Computed values

r²SCAN+rVV10 run on rhombohedral InNaS₂ (space group R-3m, no. 166) finished: computed band gap = 2.30 eV [experiment: band gap = 2.3 eV]
DFT-r2SCAN run on monoclinic AgGaSe₃Zn (space group Cm, no. 8) finished: bulk modulus = 60 GPa
AMSET without the carriers' screening of phonons (r²SCAN's bands fitted to HSE06's, with spin-orbit coupling) run on tetragonal AlBCu₂Se₄ (space group I-4, no. 82) finished: mobility of holes at 600 K by AMSET = 36 cm²/(V s), peak power factor with holes at 600 K by AMSET = 19.6 μW/(cm K²), Seebeck coefficient with 10¹⁹ holes per cm³ at 600 K by AMSET = 415 μV/K, peak figure of merit with holes at 600 K for an assumed lattice = 0.68, mobility of holes at 600 K by AMSET along the second-best axis = 33 cm²/(V s), rate at which polar phonons scatter holes in the pure crystal at 600 K = 59.4 per ps
DFT-r2SCAN run on tetragonal Mo₂O₆Ta (space group P4₂/mnm, no. 136) finished: largest atomic moment = 1.02 μB, magnetisation = 0.00 T, lead of parallel spins over the best other order = -64 meV per magnetic atom
r²SCAN+rVV10 run on Ca4Te3S (space group P-4m2) finished: volume = 36.4 Å³/atom
DFT-r2SCAN run on tetragonal CdGa₄SSb₄ (space group I-4, no. 82) finished: computed band gap = 0.34 eV
DFT-r2SCAN run on C15 TaV₂ (space group Fd-3m, no. 227), (211) surface plane finished: surface energy = 2.97 J/m2
DFT-HSE06 run on defect chalcopyrite zinc indium telluride (remark: without LO-TO splitting) finished: highest zone-center phonon = 177 cm-1 [experiment: highest zone-centre phonon = 171 cm⁻¹ (far-infrared reflectivity)]